| formula | symmetry | system | theory | remark | net moment [μB per atom] | lab value |
|---|---|---|---|---|---|---|
| orthorhombic Mn1 O2 | Pnnm | - | PBEsol | - | 0.00 | - |
| SmMn2Si2 | I4/mmm | -3% biaxial strain in the (001) plane | PBEsol | - | 1.75 | - |
| tetragonal As1 Mn2 Na2 Sb1 | P4mm | - | LDA | - | 0.00 | - |
| Mg3Eu2Sb4 | Cmce | - | PBE+U | - | 1.54 | - |
| orthorhombic Nb1 O8 V2 W1 | Imm2 | - | r²SCAN | - | 0.42 | - |
| trigonal In1 S2 Se2 V1 | P3m1 | on the lattice of BiVS2Se2 | r²SCAN+rVV10 | - | 0.15 | - |
| VHfCN | P4/mmm | - | PBEsol | doubtful | 0.04 | - |
| orthorhombic As4 Gd3 Pd4 | Pmmm | - | PBE+U | - | 1.96 | - |
| rhombohedral Cr1 F12 K4 Pt1 | R-3m | - | PBE | - | 0.11 | - |
| tetragonal As2 F12 Mn1 | I-42d | - | PBE+U | - | 0.33 | - |
| MnSnO3 | R3c | - | r²SCAN | not the ground state | 1.00 | - |
| orthorhombic B2 Co1 Fe1 | Pmn2_1 | - | LDA | - | 0.26 | - |
| monoclinic Co2 Ni1 Pd1 Pt2 | C2/m | +1% biaxial strain in the (001) plane, other dimensions held | PBE | - | 0.94 | - |
| tetragonal O4 Sb1 V1 | I4_1md | - | r²SCAN | - | 0.33 | - |
| cubic Ba1 Fe2 La1 O6 | Fm-3m | spins ferromagnetic | RPBE | - | 0.71 | - |
| trigonal Cr1 Cu1 S2 | P-3m1 | - | PBE | - | 0.75 | - |
| trigonal Fe2 O9 Sr3 Te1 | P-3m1 | - | r²SCAN | - | 0.00 | - |
| tetragonal Fe2 Mg1 O4 | I4_1/amd | - | WC | - | 0.00 | Fe2 Mg1 O4 (spinel, Fd-3m): saturation moment per atom = 0.157 μB |
| rhombohedral Co2 Cu2 Ni3 | R3m | - | PW91 | - | 0.72 | - |
| orthorhombic Ag4 Cr3 Mn3 O12 | F222 | - | r²SCAN | - | 0.96 | - |
| rhombohedral Cr1 N2 Ti1 | R-3m | - | rSCAN | - | 0.51 | - |
| cubic Cr1 N4 Zr3 | Pm-3m | - | SCAN | - | 0.41 | - |
| monoclinic As1 Co1 P3 | C2/c | - | PBE | - | 0.00 | - |
| tetragonal Fe3 Mn1 Ni3 Pd1 | P4mm | +1% uniaxial strain along [110] | PBE | doubtful | 1.77 | - |
| orthorhombic Al1 Co2 Fe1 | Cmmm | - | LDA | - | 1.23 | Al1 Co2 Fe1 (Fm-3m): saturation moment per atom = 1.35 μB (polycrystal, 4.2 K, SQUID magnetometry) |
| tetragonal Fe2 Ni9 Pt1 | P4/mmm | +4.5% biaxial strain in the (100) plane | revTPSS | - | 0.97 | - |
| monoclinic Cr1 Ta1 Te4 | P2/m | spins ferromagnetic | HSE06 | - | 0.48 | - |
| monoclinic Cr4 F2 O9 Pb2 | C2/m | - | PBE+U | - | 0.47 | - |
| Li2Ni2SnO6 | Cmce | - | PBE+U | - | 0.18 | - |
| monoclinic F8 Mn1 Ni1 Rb2 | P2_1/c | - | r²SCAN | - | 0.42 | - |
| S1 Te1 V1 | - | isolated sheet | PBE | - | 0.38 | - |
| trigonal S1 Se5 V2 Zr1 | P3m1 | - | LDA | - | 0.15 | - |